First-principles data

When PtTe2 in P-3m1, trigonal (-1.6% isotropic strain within the (0001) plane) is calculated with DFT-PBEsol (remark: doubtful: it relaxed to a cell whose proportions differ from the given one's by over 8%; without LO-TO splitting), the ω_max(Γ) is 176 cm⁻¹.

When Ag6N2O6SeS in R3 is calculated with DFT-HSE06, the atomic volume is 15 Å³ per atom.

When La2AsTe in R-3m (+1% biaxial strain in the (11-20) plane, other dimensions held) is calculated with DFT-HSE06, the density of states within about 0.2 eV of the Fermi energy is 0.372 states/eV per atom, the ⟨vF⟩ is 6.302 10⁵ m/s, the E(ε) − E(0) is 2.922 meV/atom and the average in-plane stress (σxx + σyy)/2 (tensile > 0) is 1.430 GPa.

We ran DFT-HSE06 on RuPdNi2 in P4/mmm, tetragonal (remark: doubtful: a missing or small moment may come from starting with too little spin, or none) and found that its lowest zone-center optical phonon frequency (negative if imaginary) is 154.9 cm⁻¹.

We ran OFR2 on face-centered cubic Au and found that its atomic volume is 17 Å³ per atom. Experimentally, it has a volume of 16.88 Å³/atom (293 K, diffraction).

When Rb2AgAsF6 in Fm-3m, cubic (at the lattice parameters of Rb2NaAsF6) is calculated with DFT (LDA), the computed band-gap energy is 2.0 eV.

When Cd2GeS4 in I-4, tetragonal is calculated with PET-MAD-S 1.6 (machine-learned potential) (remark: without LO-TO splitting), the ω_max(Γ) is 375 cm⁻¹.

We ran DFT-r2SCAN on In2Ga2AlP5 in Imm2, orthorhombic and found that its computed band-gap energy is 1.6 eV.

We ran DFT-PBEsol on InGa3NP2As in Pmm2, orthorhombic (+1.5% isotropic strain within the (001) plane) and found that its E(ε) − E(0) is 3.393 meV/atom and its average in-plane stress (σxx + σyy)/2 (tensile > 0) is 1.839 GPa.

When RbSrCO3F in P-6m2, hexagonal is calculated with DFT-HSE06, the computed minimum direct band gap is 5.970 eV.

When Sc2HfRu3Si3 in Amm2 is calculated with LAK, the heat of formation is -1.0 eV/atom.

We ran DFT-r2SCAN on Pb2Nb2O7 in C2/m, monoclinic (remark: doubtful) and found that its harmonic average of the effective mass of holes over crystal directions is 0.972 m0.

When Ge3Sn3S2Se4 in P-3m1, trigonal is calculated with PET-OMAD-S (machine-learned potential), the bulk modulus is 58 GPa.

We ran MS-PBEl on Hf4CuZnN2 in P-6m2, hexagonal (at the lattice parameters of Hf4AuZnN2) and found that its density of states within about 0.2 eV of the Fermi energy is 0.581 states/eV per atom.

We ran DFT-HSE06 on AgInSb2 in Pmm2, orthorhombic (remark: doubtful: it relaxed to a cell whose proportions differ from the given one's by over 8%) and found that its lowest zone-center optical phonon frequency (negative if imaginary) is -56.96 cm⁻¹.

When SrZn2Ag3 in P6/mmm, hexagonal is calculated with DFT-PBEsol, the computed band-gap energy is 0.0 eV.